Simulation summary

Ti2Ga (space group P63/mmc, no. 194) by PBE -> bulk modulus 120 GPa
LuNiGe2 (space group Immm, no. 71) by r2SCAN -> bulk modulus 117 GPa
TlScO2 (space group R-3m, no. 166), spin-paired calculation by r2SCAN+rVV10 -> bulk modulus 117 GPa
LiZrAs2 (space group P4/nmm, no. 129) by r2SCAN -> bulk modulus 85 GPa
EuGeSi (space group P-3m1, no. 164) by r2SCAN -> bulk modulus 60 GPa
Ca2ScSi2 (space group P4/mbm) by r2SCAN -> bulk modulus 61 GPa
Ba2Mo5O6N3 (space group P-4m2, no. 115) by r2SCAN -> bulk modulus 217 GPa
Mg2Ni3Si (space group R-3m, no. 166) by r2SCAN -> bulk modulus 140 GPa
B12O17Cl2 (space group C2, no. 5) by r2SCAN+rVV10 -> bulk modulus 43 GPa
S phase (MgCuAl2) by PBE -> bulk modulus 79 GPa
ScOsB2 (space group Pnma, no. 62) by r2SCAN -> bulk modulus 241 GPa
Th2AgAl3 (space group P6/mmm, no. 191) by r2SCAN -> bulk modulus 84 GPa
Sc2CrBe3 (space group R-3m, no. 166), spin-paired calculation by r2SCAN -> bulk modulus 106 GPa
C14 ZrMn2, spin-paired calculation by r2SCAN -> bulk modulus 209 GPa; vs experimental value: ZrMn2 (P63/mmc): bulk modulus 150 GPa (powder, high-pressure X-ray diffraction)
HfAuGa (space group P-6m2, no. 187) by PBE -> bulk modulus 132 GPa
Sm2Ni2Zn (space group Immm) by PBE -> bulk modulus 81 GPa